Calculated properties

TeO3 [Fd-3m] by r2SCAN -> volume 15.6 Å³/atom; vs observed: TeO3 (R-3c): volume = 11.27 Å³/atom (diffraction)
magnesium aluminum zirconium nitride MgAl₂ZrN₄ [R-3m] by r2SCAN -> volume 11.2 Å³/atom